Simulation summary

| Compound | Space group | System | experiment | Method | Remark | Result |
|---|---|---|---|---|---|---|
| ZnGe₂ZrO₅ | No. 156 | - | - | PBE | - | calculated energy band gap 0.39 eV |
| Sc2AlN3 | C2/m | - | - | PET-OMAD-S (machine-learned potential) | - | ΔEf -1.74 eV per atom |
| Sc₂InAl₃N₆ | No. 38 | ε_biax = -1% in the (001) plane | - | PET-OMAD-S (machine-learned potential) | - | average volume per atom 10.0 Å³ per atom |
| FePdPtNi | Pmmm | on the lattice of FeCoPtNi | - | PBEsol | - | net magnetization 1.10 μ_B/atom |
| Au₂AgSb | No. 38 | - | - | PBEsol | - | calculated energy band gap 0.00 eV |
| Mn2Fe3Ni3 | Pmm2 | - | - | PET-OMat-S (machine-learned potential) | without LO-TO splitting | highest optical phonon frequency at Γ 285 cm-1 |
| SrAuAs | No. 194 | - | - | r2SCAN | without LO-TO splitting | highest optical phonon frequency at Γ 157 cm-1 |
| GeFe₂O₄ | No. 227 | ε_biax = +2.4% in the (110) plane | - | PBEsol | doubtful | energy relative to the unstrained structure 8.136 meV per atom |
| Hf2TiSe4Te2 | P3m1 | - | - | rev-vdW-DF2 | - | D(E) averaged from about 0.2 eV below to about 0.2 eV above EF 0.349 states/eV per atom |
| Mn₂GaAlSn₂ | No. 99 | - | - | r2SCAN | - | D(E) averaged from about 0.2 eV below to about 0.2 eV above EF 0.502 states/eV per atom; DOS spin polarization near EF -34.21 %; largest single-site spin moment (m_max) 3.459 Bohr magnetons |
| LiMnPO4 | I-4 | - | LiMnPO4 (Pnma): ordered moment = 4.29 μB (for Mn) | PBE | - | largest single-site spin moment (m_max) 4.455 Bohr magnetons; energy relative to the Pnma phase -1.89 meV per atom |
| ScCu₂AlO₄ | No. 164 | - | - | SevenNet-l3i5+D3(BJ) (machine-learned potential) | - | ΔEf -2.18 eV per atom |
| LuNbO₄ | No. 4 | - | - | PW91 | - | electron effective mass m* 1.97 mₑ |
| TiMo₃CN₃ | No. 156 | ε_biax = -0.8% in the (0001) plane | - | r2SCAN | - | strain perpendicular to the (0001) plane 0.374 % |
| zincblende AlAs | No. 216 | - | shear modulus = 44 GPa, Young's modulus = 116 GPa, C11 = 120.2 GPa, C12 = 57 GPa, C44 = 59.5 GPa (zinc blende, 300 K) | LDA | - | Voigt–Reuss–Hill shear modulus 40.76 GPa; isotropic Young's modulus in the Voigt–Reuss–Hill (VRH) scheme 103.6 GPa; elastic stiffness constant C11 111.8 GPa; elastic stiffness constant C12 57.09 GPa; elastic stiffness constant C44 53.23 GPa |
| CrAlBr₆ | - | nanosheet | - | HSE06 | - | CBM depth below vacuum 4.33 eV |
| GaNbC₂ | No. 186 | - | - | RPBE | doubtful: it includes the strain energy of another functional's geometry | ΔEf 0.29 eV per atom |
| Ag₂CuSn | No. 187 | lattice fixed to that of Pd₂CuSn | - | RPBE | - | D(E) averaged from about 0.2 eV below to about 0.2 eV above EF 0.432 states/eV per atom |
| wurtzite InN | P63mc | +0.5% biaxial strain in the (0001) plane | unstrained InN (P63mc): a = 3.54, c = 5.7 Å; unstrained InN (wurtzite, P63mc): density = 6810 kg/m³ (300 K) | PBEsol | - | a 3.549 angstrom; c-axis lattice parameter 5.680 angstrom; D_calc 6.906 g/cm^3; ⟨dNN⟩ 2.158 angstrom; smallest first-neighbour distance of nitrogen 2.158 angstrom; longest N bond length in the first coordination shell 2.164 angstrom |
| V₂FeSi | No. 225 | - | - | PET-OMat-S (machine-learned potential) | not the ground state | average volume per atom 12.5 Å³ per atom |
| SnHfO₄ | No. 113 | -3% strain applied along the [110] axis | - | PBEsol | - | average volume per atom 12.1 Å³ per atom |
| CdZn₃S₂Se₂ | No. 160 | +2.4% equibiaxial strain in (112̄0), other strain components zero | - | r2SCAN | without LO-TO splitting | highest optical phonon frequency at Γ 312 cm-1 |
| Cs₄HFBr₂ | No. 65 | - | - | WC | doubtful | hole effective mass (harmonic mean over directions) 5.234 mₑ |
| Mg3Cu3S5Se | P3m1 | - | - | PET-OMat-S (machine-learned potential) | - | Voigt–Reuss–Hill shear modulus 12.95 GPa; isotropic Young's modulus in the Voigt–Reuss–Hill (VRH) scheme 36.32 GPa; elastic stiffness constant C11 85.01 GPa; elastic stiffness constant C12 54.78 GPa; elastic stiffness constant C13 44.93 GPa; elastic stiffness constant C33 99.16 GPa |